1. Pb2Ti3O8 (C2/m): hybrid DFT (HSE06) ΔHf -2.6 eV/atom
2. MgGaAlO₄ (P4₁22, tetragonal), Ga-on-Al antisite: the study of a defect (r²SCAN, against HSE06's band edges, with one trapped carrier's self-interaction removed) defect formation energy (DFE) with EF at the center of the band gap, under defect-favoring growth conditions 0.17 eV
3. AgIn3P2Te2 (P-4m2), (001) surface: DFT (r2SCAN) (remark: on (001), next to Ag and Te) adsorption energy ΔE_ads of H₂ dissociated into neighboring fragments, calculated with r2SCAN 1.80 eV
4. Na₂Ca₂(CO₃)₃ (Amm2, orthorhombic): an estimate of Ce³⁺'s light (r²SCAN+U ΔSCF and a learned potential's force constants) estimated Stokes shift of the Ce³⁺ emission 0.31 eV, predicted full width at half maximum of each of the two Ce³⁺ emission sub-bands at 300 K 232 meV
5. Zr₁₀Ga₃Sb₃ (P-62m, hexagonal): r²SCAN+rVV10 {0001} Wulff area fraction 4.5 %
6. Ho3SnSe2 (P-3m1): r²SCAN+rVV10 (remark: 4f moments left out) net spin moment 0.0 μ_B/atom
7. AgZnGaS₃ (I-42d, tetragonal): DFT (r2SCAN) hydrogenic donor ionization energy ED 33.7 meV, hydrogenic donor radius 23.7 Å, ε_static (point-charge screening) 9.0
8. ThNi2Si2 (P4/nmm), (103) surface, no spin: DFT (r2SCAN) E_surf 1.8 J m⁻²
9. MgGa₂SiN₄ (I-42m, tetragonal), substitutional Ge impurity at the Mg site: the study of a defect in HSE06 (with r²SCAN's lattice and size correction) HSE06 donor charge transition level below the conduction band minimum 0.74 eV, HSE06 trap depth of the deepest defect level, relative to the nearest band edge 0.74 eV
10. Ga₄SnSb₂Te (I-42m, tetragonal): hybrid DFT (HSE06) calculated smallest valence-to-conduction band separation at the same k-point 0.77 eV, calculated band gap including spin-orbit coupling 0.55 eV
11. VMnCoGa (F-43m): DFT (r2SCAN) shear modulus G 88 GPa, modulus of elasticity in tension 199 GPa
12. Ag3AuCd (P21/m): DFT (r2SCAN) calculated band gap 0.0 eV